Simulation summary

Crystal  Symmetry  Case  Method  Remark  Result  experimental value
Sc8Sn4TeSe3  R-3m  -  PET-OMat-S (machine-learned potential)  without LO-TO splitting  top optical phonon 244 cm⁻¹  -
ScBi  P213  -  PET-OMAD-S (machine-learned potential)  -  longitudinal speed of sound in a polycrystal 3.652 km/s; transverse speed of sound in a polycrystal 2.039 km/s; elastic Debye temperature 232.5 K  -
CrFe2Ru  I-4m2  -  PET-OMat-S (machine-learned potential)  -  lowest optical phonon at the zone centre (negative if imaginary) 167.7 cm⁻¹  -
Pb2Cd2SnSe5  P-1  P-1 order with 50% unlike pairs  DFT-PBEsol  -  volume 25.5 Å³ per atom  -
La2FeHgO6  R3  R3 order with 43% unlike pairs  DFT-r2SCAN  doubtful: the cells may be in different spin or electronic states, so their differences needn't come from the stated change  net moment 0.20 μB per atom  -
thiourea (CH4N2S)  Pnma  -1.2% uniaxial strain along [001]  HSE06+D3  doubtful: the cell may not be fully relaxed  energy relative to the unstrained cell -0.024 meV/atom; uniaxial stress, positive in tension 0.010 GPa  -
La2FeIr4Sn3  P-4m2  on the lattice of La2FeIr4Ge3  DFT-PBEsol  -  bulk modulus 251 GPa  -
In3GaSb4  I-42m  -1% uniaxial strain along [110]  DFT-HSE06  -  theoretical band gap 0.31 eV  -
LuGa3C3  Cc  -  DFT-HSE06  -  theoretical band gap 0.96 eV  -
Y2Zr2O7  Fd-3m  -  DFT-HSE06  -  theoretical band gap 4.48 eV  -
C16H6Cl2N4  P21/c  -  r²SCAN+D3(BJ)  -  mean electron mass 2.51 electron masses  -
Mn3Co4Sn  P4/mmm  -  SevenNet-l3i5 (machine-learned potential)  -  bulk modulus 106 GPa  -
Fe2Si  P-3m1  -0.8% uniaxial strain along [0001]  DFT-PBEsol  -  lattice constant a 3.892 Å; lattice constant c 4.739 Å; density 7.468 g/cm³; mean distance to the nearest neighbour 2.355 Å; shortest distance from Fe to its first shell of neighbours 2.348 Å; longest distance from Fe to its first shell of neighbours 2.402 Å  unstrained Fe2Si (hexagonal, P-3m1): a = 4.05, c = 5.09 Å; unstrained Fe2Si (phase not stated): density 7 g/cm³
FeCo2Pt5  Imma  -  PET-OMat-S (machine-learned potential)  -  shear modulus (Hill average) 92.63 GPa; Young's modulus (Hill average) 228.4 GPa; highest zone-centre vibration of the computed cell 222.3 cm⁻¹; energy relative to the Cmmm order -12.55 meV/atom; Poisson's ratio (Hill average) 0.233; longitudinal speed of sound in a polycrystal 3.977 km/s  -
InAl3N4  Pm  +3% biaxial strain in the (001) plane  DFT-PBEsol  -  static permittivity 10.1  -
TiRhCu2Ni2  Imm2  -  HISS  -  density of states within about 0.2 eV of the Fermi level 0.455 states/eV per atom  -
molysite (FeCl3)  R-3  -  r²SCAN+SOC  not the ground state  largest spin moment on one atom 3.991 μB; largest orbital moment on one atom, in size 0.026 μB  ordered moment 4.3 μB (for Fe, 4.2 K)
Mo2CoPt2CuAl2  P-4m2  -  DFT-r2SCAN  doubtful: a missing or small moment may come from starting with too little spin, or none  density 11.06 g/cm³; mean distance to the nearest neighbour 2.616 Å; lattice constant a 4.587 Å; lattice constant c 5.412 Å; mean distance from the Mo site to its 8 nearest neighbours 2.655 Å  -
Ag2FeCuP2O8  P-4  +3% uniaxial strain along [001], other dimensions held  revPBE0  doubtful: it relaxed to a cell whose proportions differ from the given one's by over 8%  net moment 0.36 μB per atom  -
LuBiO4  P21/c  -1% uniaxial strain along [001]  DFT-HSE06  -  theoretical band gap 2.39 eV  -
MgGeP2  I-42d  +1% biaxial strain in the (001) plane  DFT-HSE06  -  theoretical band gap 2.03 eV  unstrained MgGeP2 (sphalerite, F-43m): band gap 2.0 eV
TaRu  P4/mmm  +1% biaxial strain in the (100) plane, other dimensions held  DFT-PBEsol  -  density of states within about 0.2 eV of the Fermi level 1.016 states/eV per atom; mean Fermi velocity 4.833 10⁵ m/s; energy relative to the unstrained cell 5.185 meV/atom; mean in-plane stress, positive in tension 5.769 GPa  -
VGe2  P6222  +1.2% biaxial strain in the (11-20) plane  DFT-r2SCAN  -  lattice constant c 6.642 Å; density 7.398 g/cm³; mean distance to the nearest neighbour 2.606 Å; shortest distance from V to its first shell of neighbours 2.612 Å; longest distance from V to its first shell of neighbours 2.806 Å; strain normal to the (11-20) plane -0.545 %  VGe2 (C40 (CrSi2 type), P6222): a = 4.806, c = 6.634 Å (metastable, synthesized at high pressure, X-ray powder diffraction)
C34H22S4  C2/m  at 1 GPa  CHGNet 0.3.0+D3(BJ) (machine-learned potential)  doubtful: it relaxed to a cell whose proportions differ from the given one's by over 8%  volume 9.6 Å³ per atom  C34H22S4 (C2/m) at ambient pressure: volume 11.16 Å³/atom (150 K, diffraction)